DFT results

- Ba3PbAlF5 [R-3m]: DFT (r2SCAN) total magnetic moment per atom 0.00 Bohr magnetons per atom
- delafossite AgScO2 [R-3m]: DD-r2SCANH with spin-orbit coupling calculated E_gap 3.99 eV; vs experimental value: optical gap = 3.8 eV (powder, diffuse reflectance)
- CdGeO3 ilmenite: hybrid DFT (HSE06) calculated Eg^dir 3.54 eV, theoretical density 6.85 g/cc, formation energy with respect to competing phases 24 meV/atom; vs experimental value: CdGeO3 (diopside type, C2/c): density = 5.7 g/cm³ (direct density measurement)
- Ni7Ga8 [Pm-3m]: DFT (r2SCAN) total magnetic moment per atom 0.00 Bohr magnetons per atom
- Ba2Pd2H [Amm2]: DFT (r2SCAN) total magnetic moment per atom 0.00 Bohr magnetons per atom
- MgHg2 (110) [I4/mmm]: DFT (PBE) E_surf 0.26 J m-2
- Sb2O3(OH) [P1]: DFT (r2SCAN) theoretical density 5.30 g/cc, cohesive energy per atom 3.98 eV atom⁻¹
- AcSBr [R-3m]: DFT (r2SCAN) E_f -2.48 eV atom⁻¹